crystal; symmetry; case; theory; remark; result; lab value
ordered In0.5Ga0.5Sb; #156; -; SevenNet-l3i5+D3(BJ) (machine-learned potential); -; formation energy per atom 0.0 eV atom⁻¹; -
InCu; #123; started as Cmmm; PBE; -; formation energy per atom 0.1 eV atom⁻¹; -
R8 silicon; -; -1% biaxial strain in the (0001) plane; spline MEAM (force field); "doubtful: this method may have relaxed the cell to another structure than the given one; without LO-TO splitting"; highest phonon wavenumber at q = 0 (without LO–TO splitting) 592 cm^-1; unstrained Si (Fd-3m): highest zone-centre phonon 523 cm⁻¹ (298 K, Raman scattering)
CaLaAg4Ge4; C2/m; -; PET-OMAD-S (machine-learned potential); -; formation energy per atom -0.4 eV atom⁻¹; -
TaScSn2O6; #123; -; SevenNet-0 (machine-learned potential); -; lowest zone-centre optic mode frequency (negative when imaginary) -221.6 cm^-1; -
W2SeO9; P4/mmm; at 4.5 GPa; r²SCAN; doubtful; N(E) within ~0.4 eV of E_F 0.262 states/eV per atom; -
In2GaAlSb4; Fmm2; -; vdW-DF; -; mean atomic volume 35 Å^3/atom; -
cubic perovskite LaScO3; Pm-3m; -; PBEsol; -; mean atomic volume 13 Å^3/atom; LaScO3 (Pnma): volume 13.31 Å³/atom (diffraction)
Ta5NbN6; R3; -; r²SCAN; -; N(E) within ~0.4 eV of E_F 0.222 states/eV per atom; -
MoHf2N3; #71; -; r²SCAN; doubtful: it includes the strain energy of another functional's geometry; formation energy per atom -1.4 eV atom⁻¹; -
Mo3S4Te2; -; sheet, +1.6% uniaxial strain along a shortest lattice vector; PBE; doubtful; ionization potential 4.8 eV; -
ordered Sn0.5Si0.5O2; #4; +1.2% uniaxial strain along [100]; PBEsol; -; calculated electronic band gap 2.4 eV; -
β-sodium disulfide; -; -; PBEsol; -; lowest zone-centre optic mode frequency (negative when imaginary) 64.02 cm^-1; -
β-Pb3P2O8; R-3m; +2% biaxial strain in the (11-20) plane; rev-vdW-DF2; -; "unit-cell edge length a 5.550 Å; c 20.66 Å; D_calc 7.484 g/cm³; average nearest-neighbor distance 1.764 Å; shortest Pb–X distance (X in the first shell) 2.386 Å; longest Pb bond length in the first coordination shell 2.625 Å"; unstrained Pb3P2O8 (low-temperature monoclinic, C2/c): density 7.43 g/cm³ (single crystal, X-ray density)
chalcopyrite ZnGeP2; I-42d; -; revPBE+D3(BJ); -; mean atomic volume 19 Å^3/atom; volume 20.05 Å³/atom (diffraction)
calcite-type vanadium borate; -; -; PBEsol; -; total magnetic moment per atom 0.4 Bohr magnetons per atom; net moment 0.362 μB/atom (from static magnetisation)
Cr2BaP2O10; #70; -; PBE+U; -; mean atomic volume 12 Å^3/atom; -
IrRu2HfO8; #47; -; MACE-MPA-0 (machine-learned potential); without LO-TO splitting; highest phonon wavenumber at q = 0 (without LO–TO splitting) 731 cm^-1; -
Al7Cu3Co2Ru2; #99; -; PBE; -; "N(E) within ~0.4 eV of E_F 0.397 states/eV per atom; spin polarization near the Fermi level 0.07 %; highest spin magnetic moment among all atomic sites 0.299 μ_B"; -
SnPbSTe; #25; +1% biaxial strain in the (001) plane, other dimensions held; r²SCAN; -; "E_strained − E_unstrained 1.877 meV atom⁻¹; mean biaxial stress (tension positive) 0.981 GPa"; -
Ge2Ga2O5; #164; -; LDA; -; mean atomic volume 11 Å^3/atom; -
Nb6CN2; #164; -; MACE-MPA-0 (machine-learned potential); -; lowest zone-centre optic mode frequency (negative when imaginary) 39.04 cm^-1; -
BaLiAs; #187; -; PBE0; -; calculated electronic band gap 1.9 eV; -
gallium arsenide (GaAs); -; sheet; PBE; -; "average nearest-neighbor distance 2.371 Å; separation of the outermost nuclei along the surface normal 0.000 Å; unit-cell edge length a 4.107 Å; average distance from the As site to its 3 nearest neighbors 2.371 Å"; -
BC8 tin; -; -; PBEsol; -; mean atomic volume 31 Å^3/atom; Sn (I41/amd): volume 27.06 Å³/atom (298 K, diffraction)
K2SeBr6; Fm-3m; at 2 GPa; MACE-MPA-0 (machine-learned potential); -; lowest zone-centre optic mode frequency (negative when imaginary) -31.68 cm^-1; -
GaSb; I-4m2; -; PET-MAD-S 1.6 (machine-learned potential); -; lowest zone-centre optic mode frequency (negative when imaginary) 75.03 cm^-1; -
PtMnAs; #131; -; PBEsol; -; calculated electronic band gap 0.0 eV; -
Ru5GeSi2; #10; -3% biaxial strain in the (100) plane, other dimensions held; PBE; -; calculated electronic band gap 0.0 eV; -
Zr2CSn MAX phase; -; -; SevenNet-0 (machine-learned potential); -; bulk modulus K 124 GPa; -
W2ScCuO8; #3; -; PBEsol; -; average distance from the Sc site to its 6 nearest neighbors 2.101 Å; -
Sn2Ge3Si3; Cm; +2.4% uniaxial strain along [100]; PBEsol; -; mean atomic volume 25 Å^3/atom; -